formula	symmetry	system	method	remark	result	experiment
wurtzite ZnS	#186	-	DFT-LDA	-	second-order elastic constant C33 153.4 GPa; second-order elastic constant C44 29.26 GPa	C33 = 140.8 GPa, C44 = 28.6 GPa
GaIn₃P₄	#8	-	GGA-PBE	without LO-TO splitting	maximum zone-center phonon frequency (no LO-TO splitting) 327 cm^-1	-
PtCuAl2	P4mm	-	MACE-MPA-0 (machine-learned potential)	-	second-order elastic constant C11 117.6 GPa; second-order elastic constant C12 133.9 GPa; second-order elastic constant C13 94.25 GPa; second-order elastic constant C33 303.1 GPa; second-order elastic constant C44 67.16 GPa	-
famatinite-type Cu₃AsSe₄	-	[001] axis strained uniaxially by -0.75%	PET-OMat-S (machine-learned potential)	-	E_strain 0.153 meV atom⁻¹; tension-positive uniaxial stress -0.296 GPa	-
MoWO₆	#85	[100] axis strained uniaxially by -0.75%	GGA-PBE	doubtful	harmonic mean of the directional hole effective masses 4.648 m0	-
TaSe₂	#166	lattice parameters set to TaS₂ values	vdW-DF2	-	calculated Eg 0.00 eV	unstrained TaSe2 (phase not stated): band gap = 0 eV (a metal, no gap)
Sn₂Cu₃Au₃	#38	[100] axis strained uniaxially by +4.5%	PET-OMat-S (machine-learned potential)	-	E_strain 3.883 meV atom⁻¹; tension-positive uniaxial stress 1.569 GPa	-
marcasite-type RuAs₂	#58	+1.5% [010] uniaxial strain, lateral dimensions fixed	GGA-PBEsol	-	mean NN distance 2.461 Å; minimum distance from Ru to its nearest neighbors 2.461 Å; longest Ru–X distance (X = first-shell neighbor) 2.476 Å	-